Calculated properties

We ran Boltzmann equation in PET-MAD, on a structure that the potential relaxed and DFT didn't on CdZn2As2 [P42/nmc] (temperature: 300) and found that its mean width of the phonons, as a share of their frequency, at 300 K by the Boltzmann equation in a learned potential is 17.58 %.
We ran r2SCAN+rVV10 on ZnCN2 [P42/mmc] and found that its volume is 12.7 Å³/atom. As measured, ZnCN2 (I-42d) has a volume of 13.16 Å³/atom (293 K, diffraction).
When D03 Ta3W [Fm-3m] is calculated with r2SCAN, the bulk modulus is 229 GPa.
We ran r2SCANh on aluminum perrhenate (AlRe3O12) [R3] and found that its volume is 17.2 Å³/atom.
When HoNbO3 [Pca21] is calculated with r2SCAN+U (remark: 4f levels left out), the computed least direct gap is 1.69 eV.
When 3R-TaS2 [R3m] is calculated with r2SCAN, the contrast of the reflectance between polarisations at 633 nm is 7 points.
When Ti3O4F [Cmcm] is calculated with PBEsol (remark: the magnetic order is undecided), the largest atomic moment is 0.37 μB, the magnetisation is 0.00 T, the size of the spin polarisation at Fermi level is 0.00 % and the lead of parallel spins over the best other order is -2 meV per magnetic atom.
When rock-salt YTe [Fm-3m] is calculated with r2SCAN+rVV10, the bulk modulus is 69 GPa. When YTe (Fm-3m) is measured, the bulk modulus is 67 GPa (powder, high-pressure energy-dispersive XRD).